Computed values

compound, space group, case, theory, remark, result, experimental value
W7Co, Im-3m, -, EAM (force field), -, shear modulus (Hill average) 139.4 GPa; Young's modulus (Hill average) 356.6 GPa; elastic constant C11 437.3 GPa; elastic constant C12 185.4 GPa; elastic constant C44 149.1 GPa; Poisson's ratio (Hill average) 0.279, -
mercury(I) oxide, Pn3̄m, -, RPBE, doubtful, density of states within about 0.2 eV of the Fermi level 0.446 states/eV per atom, -
CdSnGe₂O₇, C2, -0.8% biaxial strain in the (001) plane, LDA, -, "hole mass (harmonic mean over directions) 2.507 m_e; energy relative to the unstrained cell 0.751 meV/atom; mean in-plane stress, positive in tension -1.204 GPa", -
RuRh₃Co₂, C2/m, -, GGA-PBEsol, -, calculated band gap 0.00 eV, -
TiF2Br2, Cmmm, -0.8% biaxial strain in the (010) plane, PBE+D3(BJ), -, "energy relative to the unstrained cell 1.773 meV/atom; mean in-plane stress, positive in tension -1.262 GPa", -
Sn₂S₃Se, P3m1, -, LDA, -, density of states within about 0.2 eV of the Fermi level 0.397 states/eV per atom, -
GaIn₂PAs₂, P3m1, -, HSEsol, -, calculated smallest direct gap 0.691 eV, -
KBO2, Fd-3m, -, PET-OMat-S (machine-learned potential), -, volume 10.4 Å³/atom, KBO2 (R-3c): volume = 14.37 Å³/atom (diffraction)
TiNb₆N₇, R3̄m, -, GGA-PBE, -, density of states within about 0.4 eV of the Fermi level 0.464 states/eV per atom, -
Ti₂CoNiGe₂, Pmn2₁, -1.2% biaxial strain in the (001) plane, GGA-PBE, -, longest distance from Co to its first shell of neighbours 2.407 Å; strain normal to the (001) plane 1.074 %, -
arsenic telluride, -, "atomically thin sheet, +1.5% uniaxial strain along a shortest lattice vector, other dimensions held", PET-MAD-S 1.6+D3(BJ) (machine-learned potential), -, lowest optical phonon at the zone centre (negative if imaginary) 25.68 cm⁻¹, -
Ga3AlN2P2, Cmm2, -, GGA-PBEsol, -, calculated band gap 0.00 eV, -
TaTi3Si4, Pmmm, -, r²SCAN, -, density of states within about 0.2 eV of the Fermi level 0.560 states/eV per atom, -
Sc₂InGaO₆, R3, -0.75% biaxial strain in the (0001) plane, GGA-PBEsol, doubtful, hole mass (harmonic mean over directions) 1.944 m_e, -
VHfSSe₃, P3m1, +2% uniaxial strain along [11-20], LDA, -, calculated band gap 0.00 eV, -
Cs2TeSe2, Cmc21, -, GLLB-SC, -, mean electron effective mass 0.51 m_e, -